DFT results

r²SCAN predicts that tetragonal intermetallic LaAu2Al2 (P4/nmm) has a B0 of 103 GPa.

r2SCAN+U gives hexagonal copper chromium oxide (CuCrO2) (P6_3/mmc) a degree of elongation of the equilibrium particle shape of 1.655, a degree of flatness of the equilibrium particle shape of 1, a relative area of the most exposed facet family in the Wulff construction of 63 %, a Wulff-shape surface energy Σγ_hkl A_hkl/ΣA_hkl of 1.50 J/m2, an energy of formation of a 5 nm nanocrystal of -1.624 eV per atom and an equilibrium crystal shape (ECS) sphericity Ψ of 0.91.

r2SCAN+rVV10 gives orthorhombic intermetallic La2Rh3Sn5(010) surface (Ibam) a surface energy of 1.19 J/m2.

r2SCAN+U, scaled to measurement gives rhombohedral LuMg2SbO6 (R3) a Mn²⁺ emission energy (r2SCAN+U) of 1.82 eV.

r²SCAN gives cubic strontium manganese hafnium oxide (Sr24MnHf3O32) (Pm-3m) a theoretical density of 5.17 g/cm3, an E_hull (compound itself excluded from the hull) of 43 meV/atom and a cohesive energy of 5.68 eV per atom.

r²SCAN predicts that cubic intermetallic Nd3Ni3Bi4 (I-43d) has a theoretical density of 10.09 g/cm3, an E_hull (compound itself excluded from the hull) of 70 meV/atom and a N(EF) of 0.71 per eV per atom.

r²SCAN predicts that tetragonal iron lead silicide (Fe6PbSi) (P4/mmm) has a formation enthalpy of 0.12 eV per atom.

r2SCAN+rVV10 gives monoclinic calcium lanthanum nitride (CaLaN4) (C2) a B0 of 90 GPa.

r2SCAN+D4 predicts that the (001) surface of CuTa2S4 (Pnma) has a work function φ of 4.53 eV.

r²SCAN gives a (10-11) slab of rhombohedral lead molybdenum sulfide (PbMo6S8) (R-3) a work function φ of 4.52 eV.

r²SCAN gives tetragonal intermetallic TaW8 (I4/mmm) a formation enthalpy of -0.05 eV per atom.

r²SCAN gives tetragonal intermetallic LaZn2Al2 (I4/mmm) a mean atomic volume of 19.7 Å^3/atom. As measured, it has a volume of 20.29 Å³/atom (diffraction).

r2SCAN+rVV10 predicts that tetragonal ThSbTe (P4/nmm) has a mean atomic volume of 29.8 Å^3/atom.

r²SCAN predicts that MgNiSi2 (P21/m) has a mean atomic volume of 14.7 Å^3/atom.

r²SCAN predicts that PrGd7Mo12O48 (Cm) has a theoretical density of 4.41 g/cm3 and an E_hull (compound itself excluded from the hull) of 12 meV/atom.

r²SCAN gives orthorhombic intermetallic LaCu(101) surface (Pnma) (remark: on (101), N next to La, H to Cu and La) a r2SCAN activation energy for dissociation of adsorbed NH3 of 0.63 eV, a r2SCAN final-state (FS) energy of NH3 split into neighbouring adsorbates of -1.96 eV and a r²SCAN transition state energy for dissociative chemisorption of NH3 of -0.085 eV.

r²SCAN gives the (100) surface of PrNiSi2 (Cmcm) (no spin) a work function φ of 3.90 eV.

r2SCAN, against HSE06's band edges predicts that the Se_i defect in LN-type ZnSnO3 has a donor transition level below the conduction band minimum of 0.27 eV and a depth of the defect's deepest level from the nearer band edge of 0.76 eV.

r²SCAN gives tetragonal intermetallic Ti5VCo4 (P4/mmm) a mean atomic volume of 13.7 Å^3/atom.

r2SCAN+rVV10 gives monoclinic HfGe2O6 (C2/c) a formation enthalpy of -2.46 eV per atom.

r2SCAN+rVV10 gives Sn4Se4Br (I4/m) a calculated E_gap of 0.00 eV.

r²SCAN predicts that cubic intermetallic FeGa4 (Im-3m) has a theoretical density of 6.53 g/cm3, an E_hull (compound itself excluded from the hull) of 5 meV/atom, a cohesive energy of 3.28 eV per atom and a N(EF) of 0.29 per eV per atom.

r²SCAN predicts that monoclinic Bi3AsTe6 (Pm) (spin-paired calculation) has a theoretical density of 6.98 g/cm3 and a cohesive energy of 2.51 eV per atom.

r²SCAN gives rutile MnF2 (P4_2/mnm) a theoretical density of 3.95 g/cm3 and a cohesive energy of 4.55 eV per atom. As measured, it has a density of 3.925 g/cm³ (rutile, X-ray lattice constants) and a cohesive energy of 4.25 eV per atom (total bonding energy per mole of formula units).

HSE06 gives trigonal calcium zinc arsenide (CaZn2As2) (P-3m1) a formation enthalpy of -0.78 eV per atom.

G0W0@r2SCAN predicts that trigonal Bi2Ge2Se5 (P-3m1) has a quasi-particle gap from single-shot GW of 0.65 eV.

PBEsol predicts that a (013) slab of orthorhombic scandium nickel silicide (Sc2Ni2Si) (Immm) (spin-paired calculation) has a work function φ of 3.79 eV.

r²SCAN gives wolframite-type MnMoO4 a largest atomic magnetic moment of 3.96 Bohr magnetons, a μ0M of 0.00 T and an E(lowest non-FM order) − E(FM) of -35 meV per magnetic atom.

HSE06 gives KTi3NbO9 (Pmn21) a calculated Eg (direct) of 4.37 eV and a calculated E_gap with SO coupling of 4.16 eV.

r²SCAN predicts that triclinic barium strontium vanadium oxide (Ba24Sr11VO36) (P1) has a theoretical density of 5.71 g/cm3, an E_hull (compound itself excluded from the hull) of 49 meV/atom and a cohesive energy of 5.21 eV per atom.

r²SCAN gives cubic intermetallic LiIrIn2 (Fm-3m) a magnetic moment per atom of 0.00 μB/atom.

r²SCAN gives the neutral V_Hg defect in orthorhombic Hg2CdSeS2 (Cmc2_1) a ΔM_tot per vacancy of 0.00 Bohr magnetons.